HSE06 run on BaGa₄O₇ (Pmn2₁, #31), +1% isotropic strain within the (001) plane finished: calculated min. direct gap = 4.635 eV
MN12-SX run on SrNbNO₂ (P4/mmm, #123) finished: calculated min. direct gap = 1.447 eV; vs observed: SrNbNO2 (perovskite, I4/mcm): band gap 1.8 eV (powder, UV-vis diffuse reflectance spectroscopy)